Crystal & Space group & System & experimental value & Theory & Remark & Result \\
\hline
Al4PAs3 & Pmm2, orthorhombic & ε_[001] = -3%, uniaxial & - & evGW@r2SCAN & - & theoretical lowest direct bandgap 2.015 eV \\
Cd3HgSb4AsP3 & Cm, monoclinic & - & - & HISS & - & theoretical band-gap energy 0.00 eV \\
C54 TiGe2 & Fddd & -0.5% uniaxial strain along [001] & unstrained TiGe2 (Fddd): volume 15.97 Å³/atom (diffraction) & HSE06 & - & average volume per atom 15.7 Å^3/atom \\
HfZrRu2Sb2 & P-4m2, tetragonal & - & - & LDA & doubtful: it includes the strain energy of another functional's geometry & E_f -0.51 eV atom⁻¹ \\